Computed values

Within PBE, K4TiSe4 [P-421c] is found to have a net magnetic moment of 0.00 μB per atom. EuRu₂Si₂ [I4/mmm] was studied in r²SCAN, where its largest atomic moment equals 6.72 μB, its magnetisation equals 0.94 T, its size of the spin polarisation at Fermi level equals 51 % and its lead of parallel spins over the best other order equals 29 meV per magnetic atom. MnFeOF₄ [C2/c] was studied in r²SCAN+U, where its volume equals 11.7 Å³ per atom. iron(II) chromate [I4₁md] was studied in r²SCAN+U, where its largest atomic moment equals 3.63 μB, its magnetisation equals 1.21 T, its size of the spin polarisation at Fermi level equals 100 % and its lead of parallel spins over the best other order equals 35.8 meV per magnetic atom. La₄NiPtSb₄ [P6̄m2] was studied in r²SCAN, where its net magnetic moment equals 0.00 μB per atom. Within r²SCAN, Cu₂Mg₃Ni₂O₈ [C2/m] is found to have a largest atomic moment of 1.65 μB, a magnetisation of 0.00 T, a size of the spin polarisation at Fermi level of 0.0 % and a lead of parallel spins over the best other order of -16 meV per magnetic atom. Within optB86b-vdW, 1T-germanium disulfide [P3̄m1] is found to have a density of 3.82 g/cm³. As measured, GeS2 (phase not stated) has a density of 2.9 g/cm³. TlBa₂NbO₆ [R3̄] was studied in HSE06, where its electronic permittivity equals 4.70, its lowest optical vibration at Γ equals -18 cm⁻¹ and its highest vibration at Γ, with the longitudinal shift equals 792 cm⁻¹. Within r²SCAN+U, lithium hexafluorotitanate [P4₂/mnm] is found to have a formation energy of -3.49 eV per atom. Within PBE, MnCr₃N₄ [P6̄m2] is found to have a bulk modulus of 308 GPa. BeCN2 [I-43m] was studied in PBE, where its volume equals 17.3 Å³ per atom. cadmium phosphorus triselenide [P3̄1c] was studied in r²SCAN+rVV10, where its theoretical band gap equals 1.60 eV. Measurements on Cd2P2Se6 (R-3) find a band gap of 2.29 eV.